Simulation summary

## TcBa3O6(010) surface (C2/m, #12), 6.0 Å thin film
MACE-MPA-0 (machine-learned potential) results
surface energy γ: 0.43 J m-2

## AgAlTe2 (I-42d), Ru substituting for Al, 1 in 10
DFT (PBEsol) results
computed energy of the lowest unoccupied state relative to the highest occupied state: 0.000 eV

## ordered Mg0.25Cd0.5Zn0.25Se (P3m1, #156)
HISS results
computed Eg^dir: 2.319 eV
directional harmonic mean hole mass ⟨1/mh*⟩⁻¹: 0.415 m_0

## CaMg5Pt6 (Cmmm), (010) surface, 19.1 Å film
HSE03 results
remark: doubtful: it includes the strain energy of another functional's geometry
surface energy γ: 1.49 J m-2

## In6Ti5Hf(001) surface (Immm, #71), 12.6 Å thin film
DFT (r2SCAN) results
vacuum work function: 4.16 eV

## titanium disulphide (P4_2/mnm, #136)
DFT (r2SCAN) results
atomic volume: 19.6 Å^3/atom
measured: TiS2 (C2/m): volume = 39.12 Å³/atom (diffraction)

## elemental gallium-III(110) surface, 9.9 Å thin film
DFT (LDA) results
surface energy γ: 0.75 J m-2
measured: Ga (Cmce): mean surface energy = 0.77 J/m² (293 K)

## ordered Cd0.1Hg0.1Zn0.8S0.2Te0.8 (Cm, #8)
DFT (r2SCAN) results
electron effective mass m*: 0.11 m_0

## Al3MgBa2Ge4 (P-4m2, #115)
BLYP results
average DOS within approximately ±0.4 eV of the Fermi level: 0.284 states/eV per atom

## AlW, (001)-oriented film, thickness ≈ 11 Å
MS-B86bl results
average DOS within approximately ±0.2 eV of the Fermi level: 0.557 states/eV per atom

## dizirconium silicide(001) surface (I4/mmm, #139), 7.6 Å thin film
DFT (PBEsol) results
average DOS within approximately ±0.2 eV of the Fermi level: 1.121 states/eV per atom

## BiAuSr (P-6m2, #187)
hybrid DFT (HSE06) results
remark: doubtful: it includes the strain energy of another functional's geometry
ΔEf: -0.77 eV/atom

## Ag3PS4 (Pmn21), Sb substituting for P, 1 in 4
MACE-MPA-0 (machine-learned potential) results
substitution energy E_sub: 0.67 eV

## Zn8BeTe9 (R3m, #160), two solute atoms far from each other
PET-MAD-S 1.6+D3(BJ) (machine-learned potential) results
energy of the pair relative to the two isolated defects: -0.045 eV

## WMo3Se6Te2 (Imm2)
hybrid DFT (HSE06) results
computed largest gap near EF: 1.091 eV
computed energy of the lowest unoccupied state relative to the highest occupied state: 1.091 eV

## SrSnS2F (P4/nmm), (100) surface, 7.8 Å film
hybrid DFT (HSE06) results
VBM depth below vacuum: 5.67 eV